First-principles data

Crystal  Space group  Case  lab value  Functional  Remark  Result
rhombohedral Li3Al2  #166  using the r²SCAN-relaxed structure  -  RPA  -  cohesive energy E_coh 2.36 eV per atom
monoclinic FeTe2O5Br  #14  -  -  RPBE  it relaxed far from the starting structure  calculated smallest direct band-gap energy Eg,dir 1.20 eV
YLF (lithium yttrium tetrafluoride)  -  -  a = 5.16 Å (single crystal)  r2SCAN+rVV10  -  a-axis length 5.132 Å; unit-cell parameter c 10.703 Å
RbOs2O6  Fd-3m  -  -  r2SCAN+rVV10  in its own antiferromagnetic order  total magnetic moment per atom 0.00 μ_B/atom
stannite-type copper cadmium tin selenide  -  -  a = 5.814 Å (tetragonal)  HSEsol  -  a-axis length 5.806 Å; unit-cell parameter c 11.348 Å
Heusler Co2VGa  -  -  volume 12.08 Å³/atom (diffraction)  revTPSS  -  cell volume per atom 11.5 Å³ per atom
inverse spinel NiFe2O4  Imma  -  NiFe2O4 (spinel, Fd-3m): saturation moment per atom 0.329 μB (low temperature)  r2SCAN+D3  D3 may have made this false  total magnetic moment per atom 0.29 μ_B/atom
olivine-type Cd2GeO4  Pnma  -  volume 13.54 Å³/atom (diffraction)  optB86b-vdW  -  cell volume per atom 13.9 Å³ per atom
rock-salt rubidium fluoride  #225  -  zone-centre TO phonon 160 cm⁻¹ (far-infrared spectroscopy)  r2SCAN+D4  -  long-wavelength transverse optical (TO) phonon frequency 160 cm-1
SnGeS3  P21/c  -  band gap 2.23 eV  HSE06 hybrid DFT  -  calculated Eg 2.50 eV
ordered chalcopyrite zinc tin diphosphide  -  -  -  PBE+D3  without LO-TO splitting  highest optical phonon frequency at Γ 354 cm-1
weissbergite (thallium antimony disulfide)  -  -  -  SCAN  -  formation energy -0.36 eV per atom
cubic barium yttrium tantalate  #225  -  -  RPBE  -  formation energy -2.99 eV per atom
alpha-Sn  Fd-3m  -  C11 69 GPa (cubic, single crystal), C12 29 GPa (diamond); Sn (I41/amd): Young's modulus 49.9 GPa (cast), Poisson's ratio 0.34 (polycrystal, rolled); Sn (β, I41/amd): shear modulus 18.4 GPa (293 K)  HSE06 hybrid DFT  -  modulus of elasticity in shear (isotropic) 27.2 GPa; aggregate Young's modulus 67.6 GPa; ν_iso 0.241; C11 69.5 GPa; C12 30.5 GPa; C13 30.5 GPa
α-calcium difluoride  -  -  longitudinal speed of sound 6.66 km/s (fluorite, polycrystal), transverse speed of sound 3.67 km/s (295.5 K, Hill average of single-crystal constants), Debye temperature 475 K (calorimetric)  DFT (PBE)  -  vL 6.44 km/s; transverse sound velocity 3.50 km/s; Debye temperature (ΘD) 478 K
monoclinic K3Ta2AsSe11  #9  -  -  r2SCANh  -  calculated smallest direct band-gap energy Eg,dir 2.11 eV
orthorhombic antimony selenide iodide  #62  r2SCAN+rVV10 optimized structure  band gap 1.61 eV (SbSI type)  r2SCANh  -  calculated Eg 2.09 eV
cubic yttrium sesquioxide  -  -  shear modulus 65.9 GPa (ceramic, dynamic elastic sphere resonance), Young's modulus 175 GPa (bixbyite), Poisson's ratio 0.29 (cubic, polycrystal), C11 223.6 GPa (single crystal, 295 K, Brillouin spectroscopy), C12 112.4 GPa (single crystal, 295 K, Brillouin spectroscopy)  B3LYP  -  modulus of elasticity in shear (isotropic) 67.4 GPa; aggregate Young's modulus 175 GPa; ν_iso 0.296; C11 219 GPa; C12 104 GPa; C13 104 GPa
TmNi2B2C  I4/mmm  -  -  revPBE  -  cell volume per atom 10.9 Å³ per atom
rhombohedral BiI3  R-3  on the r2SCAN+rVV10 structure  band gap 1.7 eV  PBE0  -  calculated Eg 3.72 eV
alpha-Zn3P2  P42/nmc  -  band gap 1.51 eV (300 K)  AM05  -  calculated smallest direct band-gap energy Eg,dir 0.26 eV
cubic potassium iodide  #225  -  shear modulus 5.96 GPa (NaCl structure, polycrystal, 298 K, Voigt-Reuss-Hill average of single-crystal constants, from single-crystal elastic constants), Young's modulus 15 GPa (polycrystal, 298 K), Poisson's ratio 0.289 (rock salt, single crystal, 295 K, Hill average of single-crystal constants, ultrasonic pulse), C11 27.6 GPa (NaCl structure, single crystal, 298 K, adiabatic, ultrasonic), C12 4.5 GPa (295 K)  RPBE  -  modulus of elasticity in shear (isotropic) 4.82 GPa; aggregate Young's modulus 12.1 GPa; ν_iso 0.257; C11 17.1 GPa; C12 3.9 GPa; C13 3.9 GPa
Co4Nb2O9  P-3c1  -  -  r2SCAN+U  -  calculated Eg 2.58 eV
Gd5Si3  P63/mcm  -  -  vdW-DF2  -  formation energy -0.55 eV per atom
rock-salt EuTe  Fm-3m  -  bulk modulus 35.7 GPa (77.6 K)  r2SCAN+D4  -  bulk elastic modulus 36 GPa
zinc-blende indium monoantimonide  -  -  zone-centre TO phonon 179.1 cm⁻¹ (zincblende, 300 K, infrared reflection or Raman)  SCAN  -  long-wavelength transverse optical (TO) phonon frequency 174 cm-1
A15 V3Ge  #223  -  C44 72.3 GPa (4.2 K)  PBE+D3  -  C33 266 GPa; C44 58.0 GPa; C66 58.0 GPa
monoclinic europium oxysulfate  #15  -  -  PBE0  -  spin magnetic moment μS on the europium atom 5.88 Bohr magnetons; spin magnetic moment μS on the oxygen atom 0.05 Bohr magnetons
Ba2BiInSe5  Cmc21  -  -  rVV10  -  formation energy -1.24 eV per atom
RuB2-type osmium diboride  -  -  -  SCAN  -  formation energy -0.18 eV per atom
cubic trieuropium tetrasulfide  #220  -  -  PBE+D3  -  formation energy -2.09 eV per atom
orthorhombic TlHgCl3  #62  r2SCAN+rVV10 optimized structure  band gap 2.74 eV (single crystal, 292 K, optical absorption edge)  CAM-B3LYP  -  calculated smallest direct band-gap energy Eg,dir 6.25 eV